Relaxed structures from a DFT study of interstitial Al in HfO2 (Pca21)

They can include metastable forms and reference structures, such as a clean host or a free molecule. Learned potentials proposed many of the starting structures, and made any amorphous part.

A periodic cell (AlHf32O64, charge -3), relaxed in r2SCAN with forces of up to 0.16 eV/Å left:
97
Lattice="10.4923 0 0 5.2462 -10.0601 0 5.2462 0 -10.1175" pbc="T T T"
Al 13.761 -8.449 -10.056
Hf 13.159 -5.798 -10.082
Hf 15.882 -3.814 -10.092
Hf 7.99 -1.115 -10.072
Hf 10.847 -8.912 -9.985
Hf 16.467 -8.717 -9.976
Hf 18.622 -6.319 -9.991
Hf 10.791 -3.787 -9.998
O 19.797 -9.91 -8.87
O 14.615 -9.803 -8.931
O 17.119 -5.321 -8.866
O 14.526 -4.875 -8.822
O 9.24 -4.808 -8.833
O 11.888 -0.341 -8.819
O 11.719 -5.471 -8.697
O 6.504 -0.515 -8.734
O 13.781 -7.298 -8.47
O 13.841 -2.203 -8.344
O 8.562 -2.144 -8.26
O 5.915 -3.007 -8.213
O 11.155 -2.888 -8.203
O 11.096 -8.019 -8.145
O 8.584 -7.109 -8.109
O 16.404 -7.953 -8.032
Hf 12.895 -3.886 -7.676
Hf 12.837 -9.001 -7.617
Hf 18.242 -8.896 -7.64
Hf 15.551 -6.21 -7.568
Hf 7.709 -3.898 -7.611
Hf 5.016 -1.256 -7.559
Hf 10.325 -1.143 -7.594
Hf 10.29 -6.202 -7.474
O 14.337 -9.893 -6.379
O 9.109 -9.929 -6.323
O 6.479 -5.276 -6.329
O 14.325 -4.875 -6.343
O 9.092 -4.828 -6.281
O 6.467 -0.259 -6.285
O 11.724 -0.194 -6.338
O 11.708 -5.212 -6.23
O 12.419 -7.898 -5.791
O 15.012 -7.201 -5.795
O 7.188 -2.907 -5.775
O 12.415 -2.845 -5.755
O 9.812 -2.17 -5.768
O 9.799 -7.221 -5.697
O 4.526 -2.231 -5.744
O 7.22 -7.926 -5.647
Hf 10.672 -8.931 -5.08
Hf 15.921 -8.875 -5.134
Hf 13.279 -6.205 -5.054
Hf 5.422 -3.908 -5.085
Hf 8.056 -1.2 -5.101
Hf 8.088 -6.218 -5.008
Hf 10.691 -3.834 -5.002
Hf 13.306 -1.213 -5.038
O 14.544 -9.867 -3.866
O 9.308 -9.901 -3.781
O 6.686 -5.22 -3.781
O 9.358 -4.887 -3.765
O 14.567 -4.848 -3.792
O 6.692 -0.219 -3.793
O 11.881 -0.217 -3.834
O 11.964 -5.23 -3.719
O 11.198 -7.896 -3.379
O 5.93 -2.834 -3.356
O 5.924 -7.886 -3.293
O 13.88 -7.217 -3.314
O 8.622 -2.184 -3.326
O 8.63 -7.2 -3.215
O 11.221 -2.828 -3.229
O 3.34 -2.159 -3.176
Hf 7.663 -8.877 -2.689
Hf 12.961 -8.877 -2.632
Hf 7.686 -3.795 -2.574
Hf 5.061 -6.213 -2.479
Hf 10.315 -1.132 -2.548
Hf 10.421 -6.279 -2.447
Hf 12.948 -3.861 -2.442
Hf 5.13 -1.229 -2.433
O 14.29 -9.871 -1.353
O 8.922 -9.74 -1.274
O 6.409 -5.087 -1.282
O 11.588 -5.057 -1.259
O 3.769 -4.945 -1.274
O 9.061 -4.728 -1.289
O 1.189 -0.15 -1.292
O 6.49 -0.017 -1.272
O 12.27 -7.502 -1.162
O 7.026 -2.548 -1.042
O 7.203 -7.644 -0.918
O 4.587 -7.262 -0.652
O 1.892 -2.815 -0.662
O 4.522 -2.101 -0.672
O 9.778 -2.144 -0.739
O 9.775 -7.246 -0.574
Hf 8.078 -1.113 -0.031

A periodic cell (AlHf32O64, charge -2, atomic moments summing to 0.7 μB), relaxed in r2SCAN with forces of up to 0.30 eV/Å left:
97
Lattice="10.4923 0 0 5.2462 -10.0601 0 5.2462 0 -10.1175" pbc="T T T"
Al 13.803 -8.534 -10.092
Hf 10.568 -3.801 -10.095
Hf 15.907 -3.813 -10.081
Hf 7.967 -1.112 -10.076
Hf 10.801 -8.927 -10.028
Hf 16.514 -8.635 -9.942
Hf 18.496 -6.43 -9.927
O 19.804 -9.92 -8.867
O 14.618 -9.828 -8.947
O 14.477 -4.838 -8.857
O 11.871 -5.19 -8.815
O 17.135 -5.226 -8.807
O 9.276 -4.823 -8.809
O 11.922 -0.298 -8.808
O 6.496 -0.493 -8.735
O 13.791 -7.305 -8.549
O 11.172 -2.875 -8.27
O 8.573 -2.161 -8.287
O 13.816 -2.214 -8.314
O 11.143 -7.922 -8.246
O 5.911 -2.975 -8.204
O 8.58 -7.086 -8.033
O 16.362 -8.019 -7.899
Hf 12.847 -9.008 -7.65
Hf 18.245 -8.884 -7.601
Hf 15.574 -6.198 -7.588
Hf 7.711 -3.876 -7.571
Hf 5.024 -1.251 -7.55
Hf 10.349 -1.137 -7.621
Hf 10.33 -6.173 -7.526
Hf 12.918 -3.831 -7.541
O 14.338 -9.893 -6.398
O 9.12 -9.925 -6.327
O 6.468 -5.269 -6.292
O 11.706 -5.203 -6.273
O 14.327 -4.862 -6.337
O 9.098 -4.816 -6.273
O 6.476 -0.245 -6.31
O 11.739 -0.231 -6.324
O 12.415 -7.884 -5.853
O 15.008 -7.18 -5.805
O 9.806 -2.177 -5.769
O 9.821 -7.185 -5.738
O 7.174 -2.896 -5.735
O 12.422 -2.874 -5.747
O 4.523 -2.229 -5.72
O 7.24 -7.951 -5.595
Hf 15.911 -8.868 -5.162
Hf 10.674 -8.905 -5.122
Hf 13.287 -6.228 -5.052
Hf 8.061 -1.188 -5.1
Hf 8.091 -6.209 -5.011
Hf 5.431 -3.897 -5.023
Hf 10.657 -3.851 -4.996
Hf 13.29 -1.191 -5.044
O 14.539 -9.88 -3.881
O 9.27 -9.872 -3.821
O 6.694 -5.201 -3.753
O 14.551 -4.851 -3.778
O 6.643 -0.229 -3.824
O 11.862 -0.217 -3.84
O 11.952 -5.234 -3.738
O 9.346 -4.875 -3.748
O 11.201 -7.908 -3.428
O 5.916 -7.878 -3.287
O 13.885 -7.24 -3.346
O 8.577 -2.165 -3.269
O 8.641 -7.195 -3.227
O 5.93 -2.822 -3.217
O 11.202 -2.837 -3.236
O 3.319 -2.148 -3.195
Hf 7.645 -8.865 -2.725
Hf 12.959 -8.918 -2.644
Hf 10.447 -6.303 -2.467
Hf 5.027 -6.229 -2.46
Hf 7.683 -3.803 -2.523
Hf 5.061 -1.127 -2.487
Hf 10.317 -1.139 -2.547
Hf 12.937 -3.862 -2.45
O 14.322 -9.861 -1.338
O 8.928 -9.771 -1.324
O 12.303 -7.561 -1.273
O 9.057 -4.789 -1.272
O 1.19 -0.148 -1.309
O 6.526 -0.108 -1.266
O 6.395 -5.121 -1.242
O 11.599 -5.089 -1.245
O 3.808 -4.847 -1.243
O 7.232 -7.672 -0.913
O 4.57 -7.252 -0.661
O 1.887 -2.812 -0.682
O 7.141 -2.822 -0.7
O 9.784 -2.152 -0.731
O 4.519 -2.095 -0.705
O 9.747 -7.266 -0.629
Hf 7.962 -5.924 -0.028
Hf 8.067 -1.116 -0.021

A periodic cell (AlHf32O64, charge -2, atomic moments summing to 0.7 μB), relaxed in r2SCAN with forces of up to 0.29 eV/Å left:
97
Lattice="10.4923 0 0 5.2462 -10.0601 0 5.2462 0 -10.1175" pbc="T T T"
Hf 10.668 -8.895 -10.058
Hf 15.887 -8.864 -10.06
Hf 8.073 -1.17 -10.083
Hf 13.289 -1.177 -10.098
O 17.058 -5.279 -8.952
O 14.485 -4.838 -8.951
O 11.864 -5.26 -8.88
O 9.243 -4.857 -8.923
O 14.576 -9.904 -8.805
O 19.797 -9.88 -8.8
O 6.69 -0.183 -8.792
O 11.924 -0.21 -8.797
O 11.153 -2.897 -8.423
O 16.347 -2.873 -8.418
O 11.174 -7.869 -8.258
O 16.43 -7.884 -8.287
O 8.548 -7.193 -8.29
O 13.793 -7.225 -8.349
O 8.627 -2.187 -8.332
O 13.83 -2.18 -8.335
Hf 7.589 -3.844 -7.865
Hf 12.923 -3.867 -7.7
Hf 10.273 -6.177 -7.58
Hf 15.514 -6.184 -7.635
Hf 12.941 -8.879 -7.53
Hf 18.173 -8.901 -7.529
Hf 5.062 -1.212 -7.523
Hf 10.393 -1.247 -7.525
O 8.884 -4.786 -6.453
O 6.391 -5.236 -6.396
O 14.272 -4.848 -6.414
O 9.031 -9.91 -6.287
O 14.299 -9.939 -6.308
O 11.725 -5.152 -6.326
O 6.372 -0.11 -6.272
O 11.606 -0.084 -6.315
O 7.132 -2.682 -6.187
O 12.239 -2.534 -6.21
O 12.38 -7.858 -5.752
O 14.994 -7.224 -5.817
O 9.746 -7.14 -5.779
O 7.118 -7.88 -5.748
O 4.544 -2.223 -5.703
O 9.722 -2.296 -5.576
Al 8.441 -3.549 -5.19
Hf 13.318 -6.169 -5.077
Hf 15.867 -8.889 -5.041
Hf 10.587 -8.834 -5.037
Hf 7.936 -6.193 -5.041
Hf 5.577 -3.9 -4.993
Hf 11.192 -3.711 -4.906
Hf 13.317 -1.325 -4.92
Hf 7.934 -1.026 -4.936
O 9.335 -4.74 -3.934
O 9.231 -9.83 -3.766
O 14.45 -9.797 -3.762
O 11.89 -5.335 -3.769
O 14.55 -4.878 -3.842
O 11.843 -0.267 -3.787
O 6.515 -5.464 -3.703
O 6.55 -0.158 -3.715
O 5.913 -7.988 -3.194
O 11.164 -7.891 -3.216
O 8.556 -7.179 -3.236
O 13.803 -7.208 -3.232
O 5.871 -2.869 -3.182
O 3.326 -2.032 -3.027
O 8.513 -2.012 -3.009
O 11.107 -2.909 -2.937
Hf 10.314 -6.167 -2.575
Hf 7.634 -3.839 -2.597
Hf 12.976 -3.822 -2.579
Hf 7.67 -8.907 -2.528
Hf 12.912 -8.861 -2.485
Hf 5.04 -6.247 -2.51
Hf 5.068 -1.119 -2.458
Hf 10.274 -1.129 -2.462
O 9.085 -4.831 -1.366
O 6.474 -5.225 -1.27
O 11.725 -5.231 -1.317
O 3.865 -4.865 -1.31
O 9.086 -9.822 -1.222
O 14.332 -9.814 -1.212
O 1.228 -0.192 -1.216
O 6.456 -0.159 -1.196
O 7.151 -7.891 -0.713
O 12.399 -7.887 -0.692
O 4.538 -7.217 -0.666
O 9.794 -7.176 -0.717
O 7.158 -2.852 -0.708
O 4.561 -2.139 -0.688
O 1.973 -2.905 -0.577
O 9.796 -2.103 -0.647
Hf 8.03 -6.193 -0.058
Hf 5.409 -3.861 -0.06
Hf 10.636 -3.848 -0.125
Hf 13.282 -6.205 -0.038

A periodic cell (AlHf32O64, charge -2, atomic moments summing to 0.8 μB), relaxed in r2SCAN with forces of up to 0.13 eV/Å left:
97
Lattice="10.4923 0 0 5.2462 -10.0601 0 5.2462 0 -10.1175" pbc="T T T"
Hf 10.599 -8.958 -10.077
Hf 18.544 -6.229 -10.111
Hf 15.796 -4.279 -10.109
Hf 10.744 -3.928 -10.112
Al 16.343 -1.643 -10.053
Hf 13.422 -6.29 -10.027
Hf 8.495 -1.243 -9.976
Hf 13.43 -1.177 -10.009
O 11.861 -5.274 -8.856
O 9.269 -4.792 -8.882
O 6.731 -0.257 -8.899
O 11.889 -0.176 -8.864
O 14.504 -9.693 -8.792
O 17.162 -5.189 -8.845
O 19.606 -9.564 -8.731
O 14.334 -4.599 -8.742
O 5.916 -2.763 -8.494
O 11.165 -7.928 -8.27
O 16.446 -7.873 -8.323
O 11.192 -2.877 -8.311
O 13.766 -7.162 -8.212
O 8.523 -7.074 -8.239
O 8.617 -2.151 -8.15
O 13.722 -2.051 -8.168
Hf 15.511 -6.168 -7.69
Hf 12.927 -8.893 -7.577
Hf 18.121 -8.817 -7.558
Hf 10.321 -6.192 -7.614
Hf 7.683 -3.846 -7.6
Hf 4.948 -1.056 -7.611
Hf 10.372 -1.125 -7.602
Hf 12.875 -3.837 -7.542
O 6.446 -5.172 -6.369
O 9.087 -4.782 -6.355
O 6.444 -0.158 -6.359
O 14.323 -9.865 -6.328
O 9.058 -9.818 -6.267
O 11.691 -5.203 -6.324
O 14.312 -4.83 -6.279
O 11.712 -0.136 -6.297
O 12.41 -7.876 -5.774
O 7.136 -7.826 -5.758
O 9.799 -7.16 -5.791
O 15.028 -7.207 -5.764
O 7.133 -2.832 -5.844
O 4.532 -2.163 -5.773
O 12.395 -2.82 -5.749
O 9.82 -2.133 -5.72
Hf 10.657 -8.867 -5.086
Hf 8.028 -6.147 -5.118
Hf 5.401 -3.854 -5.074
Hf 10.679 -3.836 -5.054
Hf 8.034 -1.174 -5.121
Hf 15.929 -8.834 -5.031
Hf 13.31 -6.212 -5.049
Hf 13.299 -1.148 -5.032
O 9.328 -9.868 -3.774
O 14.512 -9.841 -3.828
O 6.677 -5.214 -3.821
O 11.94 -5.187 -3.812
O 9.293 -4.834 -3.814
O 14.55 -4.839 -3.764
O 6.68 -0.197 -3.835
O 11.939 -0.156 -3.754
O 8.557 -7.221 -3.399
O 11.245 -7.888 -3.321
O 6.002 -2.863 -3.296
O 11.244 -2.853 -3.267
O 3.348 -2.193 -3.282
O 8.569 -2.18 -3.323
O 5.974 -7.9 -3.185
O 13.836 -7.218 -3.241
Hf 10.302 -1.17 -2.684
Hf 10.298 -6.264 -2.616
Hf 5.126 -1.186 -2.578
Hf 12.942 -8.917 -2.539
Hf 5.077 -6.212 -2.508
Hf 7.714 -3.848 -2.509
Hf 12.969 -3.842 -2.506
Hf 7.791 -8.801 -2.424
O 9.129 -10.002 -1.269
O 14.32 -9.917 -1.293
O 11.726 -5.337 -1.329
O 6.452 -5.214 -1.306
O 9.067 -4.991 -1.315
O 3.806 -4.898 -1.264
O 6.452 -0.177 -1.31
O 1.093 -0.354 -1.235
O 9.602 -7.531 -1.107
O 4.596 -2.374 -0.908
O 9.822 -2.432 -0.94
O 7.134 -7.981 -0.654
O 12.395 -7.896 -0.727
O 4.514 -7.233 -0.699
O 7.241 -2.87 -0.697
O 1.921 -2.817 -0.614
Hf 10.701 -8.894 -0.017

A periodic cell (AlHf32O64, charge -3), relaxed in r2SCAN with forces of up to 0.19 eV/Å left:
97
Lattice="10.4923 0 0 5.2462 -10.0601 0 5.2462 0 -10.1175" pbc="T T T"
Hf 15.857 -3.921 -10.07
Hf 13.279 -1.277 -10.047
Hf 8.025 -1.063 -10.013
Hf 11.264 -3.706 -9.894
O 7.358 -3.092 -9.908
O 9.96 -1.974 -9.921
O 9.261 -4.697 -9.128
O 19.709 -9.822 -8.938
O 14.42 -9.743 -8.89
O 17.095 -5.324 -8.861
O 14.536 -4.92 -8.904
O 6.554 -0.181 -8.882
O 11.844 -0.221 -8.892
O 11.921 -5.366 -8.825
O 16.464 -7.918 -8.392
O 11.161 -7.908 -8.335
O 8.574 -7.16 -8.329
O 13.825 -7.204 -8.311
O 16.225 -2.986 -8.076
O 13.758 -1.982 -8.09
O 8.404 -1.922 -7.919
O 11.12 -3.027 -7.806
Hf 18.178 -8.901 -7.651
Hf 10.329 -6.171 -7.666
Hf 7.636 -3.788 -7.706
Hf 12.911 -8.864 -7.604
Hf 15.589 -6.253 -7.616
Hf 13.014 -3.816 -7.607
Hf 10.282 -1.185 -7.625
Hf 5.072 -1.124 -7.599
O 9.109 -4.809 -6.491
O 9.147 -9.8 -6.424
O 14.377 -9.814 -6.356
O 6.52 -5.245 -6.393
O 11.754 -5.242 -6.373
O 14.379 -4.876 -6.399
O 6.482 -0.18 -6.369
O 11.741 -0.183 -6.378
O 7.181 -7.891 -5.83
O 12.422 -7.876 -5.835
O 9.825 -7.153 -5.816
O 15.076 -7.22 -5.811
O 7.235 -2.919 -5.779
O 4.591 -2.099 -5.81
O 9.884 -2.071 -5.683
O 12.548 -2.948 -5.516
Hf 5.457 -3.829 -5.2
Hf 10.689 -3.841 -5.199
Hf 15.925 -8.911 -5.078
Hf 8.068 -6.195 -5.147
Hf 13.305 -6.228 -5.119
Hf 8.06 -1.176 -5.131
Hf 13.389 -1.077 -5.115
Hf 10.676 -8.892 -5.035
O 9.122 -9.632 -3.956
O 6.645 -5.278 -3.871
O 11.878 -5.283 -3.877
O 14.582 -4.866 -3.924
O 9.294 -4.806 -3.922
O 6.769 -0.082 -3.935
O 14.568 -9.891 -3.839
O 11.889 -0.224 -3.817
O 5.984 -2.898 -3.469
O 3.517 -2.063 -3.449
O 11.19 -7.862 -3.262
O 13.85 -7.264 -3.345
O 8.54 -7.124 -3.252
O 8.615 -2.186 -3.315
O 5.956 -7.908 -3.237
O 11.22 -2.875 -3.193
Hf 13.051 -3.726 -2.983
Hf 7.669 -3.879 -2.7
Hf 12.935 -8.952 -2.59
Hf 7.744 -8.917 -2.589
Hf 10.317 -6.154 -2.592
Hf 10.312 -1.175 -2.575
Hf 5.057 -6.199 -2.54
Hf 5.047 -1.762 -2.027
O 13.906 -5.138 -1.538
O 9.107 -9.988 -1.317
O 14.348 -9.899 -1.333
O 6.508 -5.25 -1.274
O 9.009 -4.807 -1.327
O 1.23 -0.254 -1.285
O 6.436 -0.193 -1.317
O 11.534 -5.178 -1.242
O 7.007 -2.58 -1.197
O 12.372 -7.94 -0.782
O 9.765 -7.241 -0.785
O 7.176 -7.959 -0.717
O 4.529 -7.205 -0.733
Al 3.664 -3.596 -0.588
O 9.832 -2.186 -0.641
Hf 10.629 -8.968 -0.101
Hf 5.385 -8.906 -0.07
Hf 8.052 -6.246 -0.062
Hf 13.147 -6.311 -0.035

A periodic cell (AlHf32O64, charge -3, atomic moments summing to 1.4 μB), relaxed in r2SCAN with forces of up to 0.12 eV/Å left:
97
Lattice="10.4923 0 0 5.2462 -10.0601 0 5.2462 0 -10.1175" pbc="T T T"
Hf 15.856 -3.911 -10.081
Hf 13.245 -1.238 -10.059
Hf 8.008 -1.045 -10.017
Hf 11.328 -3.622 -9.867
O 7.361 -3.078 -9.935
O 9.929 -1.948 -9.93
O 9.257 -4.682 -9.11
O 19.701 -9.822 -8.93
O 14.403 -9.73 -8.896
O 17.09 -5.318 -8.874
O 14.529 -4.909 -8.903
O 6.542 -0.189 -8.878
O 11.841 -0.168 -8.879
O 11.913 -5.365 -8.809
O 16.456 -7.902 -8.386
O 11.157 -7.907 -8.335
O 8.572 -7.151 -8.338
O 13.816 -7.195 -8.299
O 13.756 -2.055 -8.166
O 16.238 -2.982 -8.088
O 8.409 -1.925 -7.917
O 11.142 -3.027 -7.78
Hf 10.323 -6.157 -7.675
Hf 7.635 -3.787 -7.707
Hf 12.903 -8.861 -7.606
Hf 18.177 -8.887 -7.646
Hf 15.586 -6.251 -7.618
Hf 13.015 -3.872 -7.561
Hf 10.29 -1.185 -7.639
Hf 5.051 -1.138 -7.613
O 9.109 -4.809 -6.485
O 9.132 -9.826 -6.425
O 14.378 -9.815 -6.365
O 11.753 -5.264 -6.354
O 6.52 -5.246 -6.401
O 14.387 -4.891 -6.378
O 6.47 -0.192 -6.373
O 11.743 -0.195 -6.378
O 7.178 -7.896 -5.827
O 12.425 -7.893 -5.82
O 9.818 -7.173 -5.829
O 15.077 -7.223 -5.804
O 7.23 -2.921 -5.772
O 4.574 -2.119 -5.822
O 9.888 -2.074 -5.689
O 12.554 -2.965 -5.513
Hf 8.074 -6.204 -5.155
Hf 5.46 -3.839 -5.196
Hf 10.693 -3.837 -5.192
Hf 15.921 -8.92 -5.083
Hf 13.305 -6.247 -5.103
Hf 8.064 -1.175 -5.141
Hf 13.374 -1.087 -5.11
Hf 10.67 -8.902 -5.045
O 9.12 -9.648 -3.953
O 6.645 -5.286 -3.888
O 11.884 -5.292 -3.866
O 14.579 -4.865 -3.908
O 9.304 -4.819 -3.926
O 6.757 -0.102 -3.928
O 14.555 -9.889 -3.845
O 11.884 -0.227 -3.817
O 5.978 -2.909 -3.451
O 3.506 -2.073 -3.435
O 11.184 -7.872 -3.268
O 13.847 -7.261 -3.328
O 8.543 -7.13 -3.26
O 8.623 -2.198 -3.338
O 5.953 -7.911 -3.245
O 11.228 -2.875 -3.19
Hf 13.044 -3.748 -2.951
Hf 7.69 -3.905 -2.71
Hf 7.733 -8.91 -2.589
Hf 12.928 -8.949 -2.596
Hf 10.321 -6.159 -2.587
Hf 10.297 -1.179 -2.572
Hf 5.077 -6.207 -2.533
Hf 5.052 -1.727 -2.057
O 3.462 -5.107 -1.513
O 9.101 -9.982 -1.328
O 14.334 -9.886 -1.34
O 6.516 -5.241 -1.294
O 11.563 -5.151 -1.264
O 9.033 -4.809 -1.334
O 1.223 -0.247 -1.286
O 6.428 -0.19 -1.3
O 7.07 -2.621 -1.222
O 12.365 -7.926 -0.789
O 9.765 -7.228 -0.78
O 7.172 -7.948 -0.718
O 4.529 -7.201 -0.73
O 9.838 -2.187 -0.664
Al 3.703 -3.584 -0.536
Hf 5.382 -8.902 -0.063
Hf 10.621 -8.945 -0.087
Hf 8.038 -6.224 -0.062
Hf 13.156 -6.3 -0.041

A periodic cell (AlHf32O64, charge -2, atomic moments summing to 0.7 μB), relaxed in r2SCAN with forces of up to 0.36 eV/Å left:
97
Lattice="10.4923 0 0 5.2462 -10.0601 0 5.2462 0 -10.1175" pbc="T T T"
Hf 15.855 -3.898 -10.067
Hf 8.018 -1.06 -10.011
Hf 11.245 -3.746 -9.868
O 7.355 -3.079 -9.919
O 9.946 -1.984 -9.939
O 9.262 -4.702 -9.106
O 19.711 -9.807 -8.946
O 14.427 -9.749 -8.891
O 17.09 -5.321 -8.86
O 14.523 -4.904 -8.898
O 6.552 -0.191 -8.881
O 11.865 -0.212 -8.916
O 11.918 -5.396 -8.792
O 16.458 -7.919 -8.397
O 11.161 -7.917 -8.332
O 8.568 -7.161 -8.33
O 13.83 -7.211 -8.306
O 13.769 -2.078 -8.32
O 16.237 -2.986 -8.084
O 11.168 -2.983 -7.866
O 8.409 -1.931 -7.918
Hf 7.633 -3.787 -7.691
Hf 12.907 -8.873 -7.596
Hf 18.167 -8.889 -7.643
Hf 15.587 -6.25 -7.613
Hf 10.317 -6.185 -7.647
Hf 13.015 -3.853 -7.572
Hf 10.277 -1.177 -7.627
Hf 5.045 -1.146 -7.627
O 9.103 -4.811 -6.471
O 9.117 -9.843 -6.441
O 14.365 -9.818 -6.353
O 6.508 -5.24 -6.378
O 11.737 -5.237 -6.356
O 14.378 -4.89 -6.381
O 6.458 -0.195 -6.379
O 11.727 -0.182 -6.388
O 4.543 -2.141 -5.86
O 7.175 -7.889 -5.828
O 12.413 -7.882 -5.832
O 9.808 -7.17 -5.819
O 15.072 -7.224 -5.811
O 7.22 -2.915 -5.762
O 9.879 -2.083 -5.691
O 12.536 -2.945 -5.556
Hf 5.457 -3.83 -5.172
Hf 10.682 -3.842 -5.174
Hf 15.917 -8.908 -5.08
Hf 8.062 -6.195 -5.13
Hf 13.301 -6.237 -5.115
Hf 8.056 -1.175 -5.131
Hf 13.366 -1.085 -5.109
Hf 10.664 -8.908 -5.049
O 9.126 -9.652 -3.958
O 11.881 -5.289 -3.867
O 14.579 -4.859 -3.907
O 9.29 -4.803 -3.895
O 6.759 -0.085 -3.945
O 14.562 -9.886 -3.838
O 6.652 -5.268 -3.85
O 11.889 -0.221 -3.825
O 3.509 -2.082 -3.451
O 6 -2.888 -3.414
O 11.189 -7.864 -3.272
O 13.858 -7.252 -3.344
O 8.607 -2.176 -3.289
O 5.96 -7.906 -3.235
O 8.547 -7.127 -3.246
O 11.231 -2.869 -3.22
Hf 13.046 -3.752 -2.95
Hf 7.691 -3.884 -2.668
Hf 7.747 -8.915 -2.596
Hf 12.923 -8.923 -2.63
Hf 10.322 -6.154 -2.581
Hf 10.332 -1.175 -2.594
Hf 5.069 -6.2 -2.53
Hf 5.015 -1.747 -2.034
O 13.925 -5.133 -1.518
O 9.118 -9.989 -1.322
O 14.351 -9.86 -1.341
O 6.508 -5.244 -1.254
O 11.545 -5.135 -1.257
O 9.016 -4.813 -1.306
O 1.234 -0.24 -1.29
O 6.46 -0.207 -1.331
O 7.076 -2.628 -1.041
O 12.373 -7.938 -0.796
O 9.779 -7.232 -0.773
O 7.192 -7.957 -0.716
O 4.535 -7.198 -0.726
O 9.845 -2.164 -0.694
Al 3.67 -3.591 -0.559
Hf 10.63 -8.96 -0.101
Hf 5.416 -8.877 -0.059
Hf 8.075 -1.095 -0.059
Hf 8.061 -6.254 -0.042
Hf 13.148 -6.31 -0.03

A periodic cell (AlHf32O64, charge -3), relaxed in r2SCAN with forces of up to 0.36 eV/Å left:
97
Lattice="10.4923 0 0 5.2462 -10.0601 0 5.2462 0 -10.1175" pbc="T T T"
Hf 10.569 -3.812 -10.102
Hf 15.916 -3.799 -10.073
Hf 7.953 -1.112 -10.088
Hf 10.782 -8.912 -10.039
Hf 16.442 -8.598 -9.809
Hf 18.389 -6.436 -9.841
O 14.604 -9.843 -8.978
O 19.785 -9.901 -8.879
O 14.505 -4.852 -8.884
O 11.901 -5.198 -8.826
O 17.208 -5.083 -8.793
O 9.311 -4.819 -8.795
O 11.933 -0.31 -8.814
O 6.489 -0.475 -8.739
O 13.837 -7.337 -8.601
O 11.148 -7.912 -8.253
O 11.182 -2.881 -8.261
O 13.822 -2.216 -8.325
O 8.581 -2.138 -8.294
O 5.918 -2.932 -8.195
O 8.557 -7.066 -7.961
Hf 12.856 -9.006 -7.671
Hf 15.706 -6.278 -7.688
Hf 18.242 -8.896 -7.565
O 16.28 -8.246 -7.647
Hf 5.018 -1.234 -7.556
Hf 10.372 -1.135 -7.632
Hf 10.343 -6.162 -7.531
Hf 7.748 -3.826 -7.545
Hf 12.952 -3.849 -7.547
O 14.34 -9.908 -6.419
O 14.358 -4.843 -6.353
O 9.148 -9.921 -6.32
O 6.516 -5.295 -6.306
O 11.733 -5.214 -6.288
O 9.136 -4.799 -6.272
O 11.787 -0.306 -6.31
O 6.488 -0.241 -6.313
O 12.432 -7.886 -5.86
O 15.018 -7.151 -5.777
O 9.806 -2.178 -5.773
O 9.849 -7.17 -5.725
O 7.177 -2.894 -5.715
O 12.442 -2.898 -5.737
O 4.534 -2.228 -5.724
O 7.287 -7.99 -5.537
Hf 15.916 -8.859 -5.232
Hf 10.688 -8.898 -5.117
Hf 13.317 -6.216 -5.07
Hf 5.427 -3.926 -5.052
Hf 8.065 -1.171 -5.097
Hf 8.099 -6.197 -5.032
Hf 10.678 -3.849 -5.005
Hf 13.304 -1.204 -5.035
O 14.537 -9.861 -3.902
O 9.275 -9.868 -3.824
O 6.695 -5.192 -3.771
O 11.95 -5.22 -3.75
O 9.338 -4.863 -3.763
O 14.553 -4.855 -3.783
O 6.643 -0.215 -3.82
O 11.858 -0.221 -3.844
O 11.194 -7.893 -3.41
O 5.884 -7.875 -3.3
O 13.842 -7.214 -3.307
O 8.568 -2.15 -3.267
O 8.618 -7.175 -3.249
O 5.919 -2.818 -3.22
O 11.191 -2.831 -3.238
O 3.312 -2.155 -3.191
Hf 7.618 -8.845 -2.762
Hf 12.931 -8.901 -2.609
Hf 10.31 -1.126 -2.563
Hf 10.411 -6.286 -2.481
Hf 12.94 -3.869 -2.452
Hf 7.665 -3.798 -2.543
Hf 5.061 -1.119 -2.474
Hf 5.002 -6.244 -2.433
O 8.879 -9.8 -1.355
O 14.296 -9.864 -1.343
O 6.406 -5.128 -1.251
O 9.06 -4.771 -1.293
O 1.157 -0.14 -1.313
O 6.492 -0.111 -1.255
O 12.292 -7.626 -1.168
O 11.597 -5.111 -1.234
O 3.829 -4.8 -1.248
O 7.184 -7.673 -0.935
O 9.673 -7.303 -0.748
O 1.882 -2.805 -0.701
O 7.137 -2.825 -0.711
O 4.518 -2.092 -0.692
O 9.781 -2.145 -0.731
O 4.529 -7.247 -0.644
Hf 7.992 -5.926 -0.052
Al 8.52 -8.549 -0.031
Hf 8.047 -1.121 -0.037
